DFT results

HgMoO₄ in C2/c, neutral molybdenum on the mercury site, 24-atom cell by DFT (r2SCAN) => average outward relaxation of the first-neighbor shell around the defect -0.023 Å, largest displacement of a host atom 0.722 Å
Y₃Sc₂InN₆ in P2/m, neutral scandium on the yttrium site (site 2 of 2), 24-atom cell, from the pure elements by PET-MAD-S 1.6 (machine-learned potential) => E_f -0.4 eV
Ag₉Al₂Sn in P4/mmm, neutral silver vacancy (site 1 of 4), 24-atom cell by hybrid DFT (HSE06) => electronic density of states near the Fermi level (within about 0.4 eV) 0.283 states/eV per atom
Sr₂UCu₂S₅ in C2/m, neutral strontium vacancy, 30-atom cell by PBEsol+SOC (remark: doubtful: the moment doesn't fit the electron count, so bands are partly filled on this k-mesh) => net μ_spin per cell 2.643 Bohr magnetons, largest local spin magnetic moment μ_spin 0.998 Bohr magnetons, largest orbital moment magnitude on any atom 1.490 Bohr magnetons
KLaSn2O6 in I-42m by DFT (PBEsol) => E_f -2.2 eV/atom
PdBiS in P2₁3, neutral palladium vacancy, 24-atom cell by optB88-vdW => electronic density of states near the Fermi level (within about 0.4 eV) 0.366 states/eV per atom
Cd5S3Te2 in Imm2 by TPSS => directionally averaged hole effective mass (harmonic mean) 0.440 m_0
Pt2GeSn in Pmmn, neutral Pt-on-Sn antisite, 32-atom cell, from the pure elements by r²SCAN+SOC (remark: doubtful: it includes the strain energy of another functional's geometry) => E_f 1.4 eV
LiVN₂ in I-42d by hybrid DFT (HSE06) => calculated maximum gap around the Fermi energy 2.269 eV, calculated energy gap between occupied and unoccupied states 2.269 eV
Ag4Cu3 in I4mm, (100) surface, 5.6 Å film by DFT (LDA) (remark: doubtful: it includes the strain energy of another functional's geometry) => γ_surf 1.7 J/m2
Al₂S₃ in Cmc2₁ by DD-r²SCANH => calculated band gap 4.3 eV; vs expt.: Al2S3 (P61): band gap = 4.1 eV
Rh₅CuAl₄ in P4/mmm, neutral aluminum on the copper site, 40-atom cell, from the pure elements by MACE-MPA-0 (machine-learned potential) => E_f -2.4 eV
NiCuAl2 in Fm-3m by HISS => calculated band gap 0.0 eV
RbNa2Bi in Fm-3m, (110) surface, 8.5 Å film by hybrid DFT (HSE06) (remark: doubtful: the gap is so narrow that the bands may be crossed or inverted) => calculated direct band gap 0.144 eV
ZrSeTe, neutral selenium vacancy in a sheet, 36-atom cell, from the pure elements by DFT (r2SCAN) => E_f 3.1 eV
HfTiN2 in P-3m1 by DFT (LDA) => calculated band gap 0.0 eV
Ga₇P₃AsSb₃ in Cm, neutral gallium vacancy (site 1 of 7), 42-atom cell, from the pure elements by DFT (LDA) (remark: doubtful: it includes the strain energy of another functional's geometry) => E_f 1.9 eV
Ga₂S₃ in Cm by SevenNet-l3i5+D3(BJ) (machine-learned potential) => volume 23 Å^3/atom; vs expt.: Ga2S3 (Cc): volume = 21.34 Å³/atom (294 K, diffraction)
NiV₂O₆ in Amm2 by DFT (r2SCAN) => net spin moment 0.2 μB per atom
K₂AgCuTe₂ in P-6m2, strontium-on-potassium substitution, 1 in 8 by DFT (r2SCAN) (remark: doubtful) => ΔE_sub 0.2 eV
ScOF in P41212, Cl substituting for O, 25% Cl by DFT (r2SCAN) => net μ_spin per cell 1 Bohr magnetons, largest local spin magnetic moment μ_spin 0.230 Bohr magnetons
SrLaCo(001) surface in Cmcm, 9.8 Å film by hybrid DFT (HSE06) => WF 2.2 eV
Mg₄FeRh₅ in P4/mmm by DFT (LDA) => electronic density of states near the Fermi level (within about 0.4 eV) 0.751 states/eV per atom, DOS spin polarization near E_F 3.91 %, largest local spin magnetic moment μ_spin 3.017 Bohr magnetons
stage-2 LiC₁₂, two-dimensional crystal, 1 layer by r²SCAN+D3(BJ) => avg. NN distance r_NN 1.496 Å, vertical height h between the lowest and highest atoms 3.704 Å, lattice constant a 4.280 Å
Ca₂NbN₃ in C2/c by MS1 => E_f -1.2 eV/atom
wurtzite ZnSe in P63mc, Ta substituting for Zn, 6.25% Ta by DFT (r2SCAN) => calculated maximum gap around the Fermi energy 1.351 eV, calculated energy gap between occupied and unoccupied states 0.000 eV; vs expt.: undoped ZnSe (wurtzite, P63mc): band gap = 2.8 eV (300 K, direct)
Nb₂WCrC₂(110) surface in P4mm, 8.9 Å film by DFT (r2SCAN) => electronic density of states near the Fermi level (within about 0.2 eV) 0.616 states/eV per atom
Sr₆Co₂C₆P₅N in Pm by hybrid DFT (HSE06) => mean nearest-neighbour distance of N 1.205 Å, mean nearest-neighbour distance of P 1.676 Å
HfMoSi in Pnma by DFT (r2SCAN) => electronic density of states near the Fermi level (within about 0.4 eV) 0.411 states/eV per atom
Ag₃O₄, thin (010)-oriented layer, about 9 Å thick, with N for the outermost O by DFT (r2SCAN) => electronic density of states near the Fermi level (within about 0.2 eV) 0.360 states/eV per atom
Cd2AlIn3O8 in R-3m by DFT (r2SCAN) => volume 13 Å^3/atom
Lu2Zr2O7 in C2/m by EV93 => electron band mass 0.66 m_0